Simulation summary

| compound | symmetry | system | theory | remark | result | experiment |
|---|---|---|---|---|---|---|
| NiAs-type VS | - | at 7.5 gigapascals | PBEsol | - | calculated energy gap 0.00 eV | - |
| SiGeC2 | P3m1 | at 4 GPa | HSE06 | - | calculated energy gap 2.60 eV | - |
| tetragonal SnTi | I4/mmm, #139 | - | OFR2 | - | DOS near E$_{F}$ (about ±0.2 eV) 0.940 states/eV per atom; mean carrier speed at the Fermi energy 3.280 10⁵ m/s | - |
| rhombohedral IrBa$_{4}$O$_{6}$ | R$\bar{3}$c, #167 | - | r2SCAN | - | magnetic moment 0.09 μB/atom | - |
| cubic perovskite URbO$_{3}$ | - | - | SevenNet-l3i5 (machine-learned potential) | - | formation energy per atom -2.89 eV atom⁻¹ | formation enthalpy -1521 kJ/mol (298.15 K, solution calorimetry) |
| triclinic Sn$_{3}$Zn$_{3}$TaZr$_{2}$Mg$_{3}$ | P$\bar{1}$, #2 | ordered P$\bar{1}$ structure with 44% unlike-atom pairs | HSE06 | doubtful: it includes the strain energy of another functional's geometry | formation energy per atom -0.19 eV atom⁻¹ | - |
| rhombohedral CrCoY$_{2}$O$_{6}$ | R$\bar{3}$, #148 | - | r²SCAN-L | - | calculated energy gap 1.04 eV | - |
| cubic MoMgF$_{6}$ | Fm$\bar{3}$m, #225 | - | r2SCAN | - | formation energy per atom -3.13 eV atom⁻¹ | - |